{"compound": "NaY₂InS₄ (sodium yttrium indium sulfide)", "space_group": "P2/m, monoclinic", "method": "r2SCAN+rVV10", "V/N [Å³ per atom]": 24}
{"compound": "nickel perrhenate", "space_group": "P3̄m1, trigonal", "method": "r2SCAN+U", "V/N [Å³ per atom]": 16}
{"compound": "Cs3Ni2Cl7", "space_group": "Cmmm", "method": "r2SCAN+U", "V/N [Å³ per atom]": 30}
{"compound": "β-strontium cyanamide", "method": "r2SCAN", "V/N [Å³ per atom]": 17, "lab value": "volume 17.12 Å³/atom (293 K, diffraction)"}
{"compound": "Y3Tc5NiSi6", "space_group": "F222", "method": "r2SCAN+rVV10", "V/N [Å³ per atom]": 17}
{"compound": "BaSr₂(PO₄)₂", "space_group": "R3̄m, rhombohedral", "method": "r2SCAN+rVV10", "V/N [Å³ per atom]": 13}
{"compound": "Zr₅Sn₃S (zirconium tin sulfide)", "space_group": "P6₃/mcm, hexagonal", "method": "r2SCAN", "V/N [Å³ per atom]": 21}
{"compound": "YNi₂Sn₂ intermetallic", "space_group": "I4/mmm, tetragonal", "method": "r2SCAN", "V/N [Å³ per atom]": 20}
{"compound": "Gd₂Y₄O₉ (gadolinium yttrium oxide)", "space_group": "C2/m, monoclinic", "method": "PBE", "V/N [Å³ per atom]": 14}
{"compound": "LaSnI (lanthanum tin iodide)", "space_group": "P4/nmm, tetragonal", "method": "r2SCAN+rVV10", "V/N [Å³ per atom]": 32}
{"compound": "rubidium tin bromide", "space_group": "Pnma, orthorhombic", "method": "r2SCAN+rVV10", "V/N [Å³ per atom]": 36}
{"compound": "Rh₂IrPt intermetallic", "space_group": "P3m1, trigonal", "method": "r2SCAN", "V/N [Å³ per atom]": 14}
{"compound": "Sr7Co2O10", "space_group": "Imm2", "method": "r2SCAN", "V/N [Å³ per atom]": 15}
{"compound": "SrCaMg₂Al₂ intermetallic", "space_group": "Imm2, orthorhombic", "method": "r2SCAN", "V/N [Å³ per atom]": 26}
{"compound": "MgCd2PI3", "space_group": "Pm", "method": "r2SCAN+rVV10", "V/N [Å³ per atom]": 35}
{"compound": "Li2NiTiO4", "space_group": "I4/mmm", "system": "no spin", "method": "r2SCAN+U", "V/N [Å³ per atom]": 8}
{"compound": "Sr₂ZnP₂ (strontium zinc phosphide)", "space_group": "Cmc2₁, orthorhombic", "method": "PBE", "V/N [Å³ per atom]": 26}
{"compound": "CrSiB", "space_group": "Cmcm, orthorhombic", "method": "PBE", "V/N [Å³ per atom]": 10}
{"compound": "NpCoGa₅ intermetallic", "space_group": "P4/mmm, tetragonal", "method": "PBEsol", "V/N [Å³ per atom]": 17}
{"compound": "K₂Cd(N₃)₄", "space_group": "C2, monoclinic", "method": "r2SCAN", "V/N [Å³ per atom]": 16}
{"compound": "TaMnP", "space_group": "Pnma", "method": "PBE", "V/N [Å³ per atom]": 13}
{"compound": "BiCu2I5", "space_group": "Cm", "method": "r2SCAN+rVV10", "V/N [Å³ per atom]": 35}
{"compound": "cesium niobate", "space_group": "C2/m, monoclinic", "method": "r2SCAN", "V/N [Å³ per atom]": 18, "lab value": "CsNbO3 (P21/c): volume 18.67 Å³/atom (diffraction)"}
{"compound": "CuICl", "space_group": "Cm, monoclinic", "method": "r2SCAN+rVV10", "V/N [Å³ per atom]": 26}
{"compound": "LaIrGe (lanthanum iridium germanide)", "space_group": "P2₁3, cubic", "method": "PBE", "V/N [Å³ per atom]": 23}
{"compound": "potassium metagallate", "space_group": "Cmce, orthorhombic", "method": "r2SCAN", "V/N [Å³ per atom]": 16, "lab value": "KGaO2 (Pbca): volume 15.07 Å³/atom (diffraction)"}
{"compound": "CaMg2MnH8", "space_group": "P-3m1", "method": "r2SCAN", "V/N [Å³ per atom]": 9}
{"compound": "KPtAs (potassium platinum arsenide)", "space_group": "P6₃/mmc, hexagonal", "system": "no spin", "method": "r2SCAN", "V/N [Å³ per atom]": 26}
{"compound": "CsTl₂F₃ (cesium thallium fluoride)", "space_group": "P3₁, trigonal", "method": "r2SCAN", "V/N [Å³ per atom]": 25}
{"compound": "BaGa(BO₃)F₂", "space_group": "P6₃/m, hexagonal", "method": "r2SCAN+rVV10", "V/N [Å³ per atom]": 12, "lab value": "volume 12.54 Å³/atom (diffraction)"}
{"compound": "Ge₃HS₅Cl", "space_group": "P1, triclinic", "method": "r2SCAN+D4", "V/N [Å³ per atom]": 26}
{"compound": "KAgFe₂Te₄ (potassium silver iron telluride)", "space_group": "P2, monoclinic", "method": "r2SCAN", "V/N [Å³ per atom]": 34}